At the PET-MAD-S 1.6 (machine-learned potential) level, Al2YScN4 (space group Cmmm) (at 6 GPa) shows a volume of 10.7 A^3/atom. According to optB88-vdW, Sn4H8N2S2 (space group C2/c) (+2% biaxial strain in the (001) plane) has a hole eff. mass (directional harmonic avg.) of 3.147 mₑ. At the HSE06 level, Cu2NiCo3 (space group Amm2) shows a DOS within ~0.2 eV of E_F of 0.310 states/eV per atom, a spin polarization ratio near the Fermi energy of -33.89 % and a largest local magnetic moment (spin contribution) of 2.160 Bohr magnetons. At the PBEsol level, VNbLi2S4 (space group P-6m2) shows a Debye temperature derived from elastic moduli of 532.9 K. According to PBEsol, Mg5Hg3S7Se (space group P3m1) (-1% biaxial strain in the (0001) plane) has a volume of 23.8 A^3/atom. At the r2SCAN level, BaSrHf2O6 (space group Fm-3m) shows a volume of 14.3 A^3/atom. Experimentally, InAgSe2 (I-42d) has a formation enthalpy of -0.6265 eV/atom. At the PET-MAD-S 1.6+D3(BJ) (machine-learned potential) level, chalcopyrite InAgSe2 shows a heat of formation of -0.50 eV per atom. At the LDA level, SiS2 (space group I4/mcm) shows a computed smallest direct gap of 2.228 eV. At the HISS level, MnFeNi4Ga2 (space group P4/mmm) (remark: doubtful: it relaxed to a cell whose proportions differ from the given one's by over 8%) shows a DOS within ~0.2 eV of E_F of 0.185 states/eV per atom, a spin polarization ratio near the Fermi energy of 31.57 % and a largest local magnetic moment (spin contribution) of 4.192 Bohr magnetons. At the GLLB-SC level, MgPSe3 (space group R-3) shows a hole eff. mass (directional harmonic avg.) of 0.924 mₑ. At the LDA level, Bi2Ba2O5 (space group P2_1/c) shows a hole eff. mass (directional harmonic avg.) of 1.413 mₑ. At the BLYP level, SnZnBr6 (space group R-3) (remark: without LO-TO splitting) shows a highest optical phonon frequency at Γ of 167 cm-1. At the MACE-MPA-0 (machine-learned potential) level, Ga2Sc3In2As7 (space group I4mm) (remark: without LO-TO splitting) shows a highest optical phonon frequency at Γ of 207 cm-1. At the PBEsol level, Sc3Ag3Te2Se4 (space group C2/m) (+2.25% shear strain between [001] and [010]) shows a strain energy per atom of 0.679 meV atom⁻¹ and a τ_shear of 0.437 GPa. Experimentally, unstrained La4Ti3O12 (R-3) has a band gap of 3.95 eV (powder, diffuse reflectance onset). According to HSE06, La4Ti3O12 (space group R-3) (-2% biaxial strain in the (11-20) plane) has a computed smallest direct gap of 4.365 eV. Experimentally, unstrained SrTaNO2 (tetragonal perovskite, I4/mcm) has a band gap of 2.1 eV (powder, diffuse reflectance). At the CAM-B3LYP level, SrTaNO2 (space group Ima2) (-1.5% biaxial strain in the (001) plane) shows a computed smallest direct gap of 4.562 eV.